According to SevenNet-l3i5 (machine-learned potential), orthorhombic MgSnNb₂O₈ in Amm2 (remark: without LO-TO splitting) has a maximum zone-center phonon frequency (no LO-TO splitting) of 840 cm-1. At the r2SCAN meta-GGA level, PbFCl-type zirconium oxysulfide ([110] axis strained uniaxially by -2%) (remark: without LO-TO splitting) shows a maximum zone-center phonon frequency (no LO-TO splitting) of 602 cm-1. At the CHGNet 0.3.0 (machine-learned potential) level, orthorhombic niobium pentoxide in Pmmn ([001] axis strained uniaxially by -2%) (remark: without LO-TO splitting) shows a maximum zone-center phonon frequency (no LO-TO splitting) of 821 cm-1. Experimentally, unstrained Nb2O5 (H, P2/m) has a highest zone-centre phonon of 995 cm⁻¹ (298 K). According to GFN1-xTB (tight binding), CuAu-ordered Ga₀.₅Al₀.₅As in P4̄m2 (-1% biaxial strain parallel to (001)) (remark: without LO-TO splitting) has a maximum zone-center phonon frequency (no LO-TO splitting) of 335 cm-1. At the revPBE level, hexagonal-diamond germanium ([112̄0] axis strained uniaxially by +0.5%) (remark: without LO-TO splitting) shows a maximum zone-center phonon frequency (no LO-TO splitting) of 273 cm-1. As measured, unstrained Ge (4-layer polytype, P63/mmc) has a highest zone-centre phonon of 299 cm⁻¹ (powder, Raman). At the DFT (PBEsol) level, L12 HfRh₃ (at 5 gigapascals) (remark: without LO-TO splitting) shows a maximum zone-center phonon frequency (no LO-TO splitting) of 223 cm-1. According to DFT (PBE), cubic AgCu₂Sn in Fm3̄m (remark: without LO-TO splitting) has a maximum zone-center phonon frequency (no LO-TO splitting) of 149 cm-1. At the DFT (PBEsol) level, cubic InWO₃ in Pm3̄m ([001] axis strained uniaxially by +1.5%) (remark: without LO-TO splitting) shows a maximum zone-center phonon frequency (no LO-TO splitting) of 494 cm-1. According to PET-OMat-S (machine-learned potential), tetragonal barium iron tantalate in P4/mmm (remark: without LO-TO splitting) has a maximum zone-center phonon frequency (no LO-TO splitting) of 690 cm-1. According to PET-OMAD-S (machine-learned potential), monoclinic Ag₃In₃SnSb in Pm (remark: without LO-TO splitting) has a maximum zone-center phonon frequency (no LO-TO splitting) of 155 cm-1. At the DFT (PBE) level, trigonal GeSbCl in P3m1 (remark: without LO-TO splitting) shows a maximum zone-center phonon frequency (no LO-TO splitting) of 199 cm-1. At the GFN1-xTB (tight binding) level, diamond cubic silicon in Fd3̄m (remark: without LO-TO splitting) shows a maximum zone-center phonon frequency (no LO-TO splitting) of 439 cm-1. In experiments on it, the highest zone-centre phonon is 520 cm⁻¹ (diamond cubic, single crystal, micro-Raman). According to PET-MAD-S 1.6 (machine-learned potential), hexagonal ZnLa₂P₂Te in P6̄m2 (-0.75% biaxial strain parallel to (0001)) (remark: without LO-TO splitting) has a maximum zone-center phonon frequency (no LO-TO splitting) of 421 cm-1. According to DFT (PBE), cubic niobium nitride (constrained to the HfN lattice) (remark: without LO-TO splitting) has a maximum zone-center phonon frequency (no LO-TO splitting) of 271 cm-1. According to rev-vdW-DF2, h-BN in P63/mmc (-2.4% uniaxial strain along [11-20]) (remark: without LO-TO splitting) has a maximum zone-center phonon frequency (no LO-TO splitting) of 1411 cm-1. Experimentally, unstrained BN (hexagonal, AA' stacking, P63/mmc) has a highest zone-centre phonon of 1367 cm⁻¹ (infrared spectroscopy). According to MACE-MPA-0 (machine-learned potential), KMgYN2 in P-4m2 (remark: without LO-TO splitting) has a maximum zone-center phonon frequency (no LO-TO splitting) of 460 cm-1.